LAK run on β-PtTi (remark: doubtful: it includes the strain energy of another functional's geometry) finished: energy per atom referenced to the Pmma structure = 152.9 meV/atom
vdW-DF2 run on TiCu3 (Fm-3m) finished: electronic density of states near the Fermi level (within about 0.2 eV) = 0.836 states/eV per atom, ⟨vF⟩ = 3.130 10⁵ m/s
r²SCAN run on monoclinic ScYO4 (Cm), (001) in-plane biaxial strain of +1% finished: calculated band gap = 4.02 eV
r²SCAN run on K2BaSnI6 (R3), at 2 GPa finished: calculated smallest valence-to-conduction band gap at the same k-point = 3.227 eV
r²SCAN run on Hf3V4N7 (C2/m) finished: formation energy per atom = -1.48 eV per atom
PET-MAD-S 1.6 (machine-learned potential) run on tetragonal SnGa3Zn4Sr2 (P-4m2) (remark: without LO-TO splitting) finished: ω_max(Γ) = 205 cm-1
CHGNet 0.3.0 (machine-learned potential) run on ZnMn2CrO6 (R3), +1.5% biaxial strain in the (0001) plane, other dimensions held finished: energy relative to the unstrained structure = 4.186 meV/atom, mean in-plane stress (negative in compression) = 4.471 GPa
BEEF-vdW run on rhombohedral Al3GaIn3P7 (R3m) finished: calculated band gap = 1.21 eV
PET-OMAD-S (machine-learned potential) run on orthorhombic-I hafnium dioxide, uniaxial strain ∥ [100]: -1% finished: volume per atom = 10.8 Å³ per atom; vs experimental value: unstrained HfO2 (Pbca): volume = 11.04 Å³/atom (diffraction)
SOGGA run on AlB2-type zirconium diboride (P6/mmm), uniaxial strain ∥ [1-100]: -1% finished: volume per atom = 10.0 Å³ per atom; vs experimental value: unstrained ZrB2 (P6/mmm): volume = 10.18 Å³/atom (diffraction)
HSE run on orthorhombic Al5Zn (Cmmm) (remark: doubtful: it includes the strain energy of another functional's geometry) finished: formation energy per atom = 0.03 eV per atom
AM05 run on trigonal HgCdSSe (P3m1), (0001) in-plane biaxial strain of -2.4% finished: lowest optical phonon frequency at Γ (imaginary shown as negative) = 30.79 cm-1